CrMgN₂ (R3̄m) was studied in r²SCAN+rVV10, where its largest atomic moment equals 1.87 μB, its magnetisation equals 0.64 T, its size of the spin polarisation at Fermi level equals 100 % and its lead of parallel spins over the best other order equals 7 meV per magnetic atom.
Ag₈F₄₈OsV₇ (R3̄) was studied in DFT-r2SCAN (remark: the magnetic order is undecided), where its largest atomic moment equals 1.40 μB, its magnetisation equals 0.04 T and its lead of parallel spins over the best other order equals 0.0 meV per magnetic atom.
T-GdO₄Ta was studied in DFT-r2SCAN, where its largest atomic moment equals 6.89 μB, its magnetisation equals 0.00 T and its lead of parallel spins over the best other order equals -1 meV per magnetic atom. Measurements on GdO4Ta (C2/c) find a saturation moment per atom of 1.147 μB (powder, saturating magnetisation at 2 K and 9 T).
Within DFT-r2SCAN, B₂Ni₁₃Pr₃ (P6/mmm) (remark: 4f moments left out; the magnetic order is undecided) is found to have a largest atomic moment of 0.49 μB, a magnetisation of 0.00 T, a size of the spin polarisation at Fermi level of 0.00 % and a lead of parallel spins over the best other order of -3 meV per magnetic atom.
Ga₈Gd₇LaO₂₄ (Cm) was studied in DFT-r2SCAN (remark: the magnetic order is undecided), where its largest atomic moment equals 6.87 μB, its magnetisation equals 0.18 T and its lead of parallel spins over the best other order equals -1 meV per magnetic atom.
Gd₂Os (P2₁/m) was studied in r²SCAN+rVV10, where its largest atomic moment equals 7.15 μB, its magnetisation equals 2.36 T, its size of the spin polarisation at Fermi level equals 26 % and its lead of parallel spins over the best other order equals 6 meV per magnetic atom.
Ag₈As₈CrO₃₂Sr₇ (P1) was studied in DFT-HSE06 (remark: the magnetic order is undecided), where its largest atomic moment equals 3.12 μB and its magnetisation equals 0.06 T.
Bi12CuIn3O28 (C2) was studied in DFT-r2SCAN (remark: the magnetic order is undecided), where its largest atomic moment equals 0.99 μB, its magnetisation equals 0.04 T and its lead of parallel spins over the best other order equals 0.0 meV per magnetic atom.
Within DFT-r2SCAN, Co₂Ge₂Ho (I4/mmm) (remark: 4f moments left out) is found to have a largest atomic moment of 0.90 μB, a magnetisation of 0.00 T, a size of the spin polarisation at Fermi level of 0.00 % and a lead of parallel spins over the best other order of -27 meV per magnetic atom. Experimentally, it has a saturation moment per atom of 1.78 μB (in a saturating field, along c, 1.85 K, SQUID magnetization isotherm up to 70 kOe).
Fe₂O₈Sb₂Sr (P2₁/c) was studied in r²SCAN+U, where its largest atomic moment equals 3.45 μB, its magnetisation equals 0.00 T and its lead of parallel spins over the best other order equals -5 meV per magnetic atom.
CsCl-type CoTi was studied in DFT-r2SCAN, where its largest atomic moment equals 1.40 μB, its magnetisation equals 0.39 T, its size of the spin polarisation at Fermi level equals 66 % and its lead of parallel spins over the best other order equals 83.8 meV per magnetic atom.
DyMn₂Si₂ (I4/mmm) was studied in DFT-r2SCAN (remark: 4f moments left out), where its largest atomic moment equals 2.36 μB, its magnetisation equals 0.00 T, its size of the spin polarisation at Fermi level equals 0.00 % and its lead of parallel spins over the best other order equals -30 meV per magnetic atom. In the lab, DyMn2Si2 (I4/mmm) shows a saturation moment per atom of 1.31 μB (ThCr2Si2 type, powder, 4.2 K, at 20 kOe, Faraday method).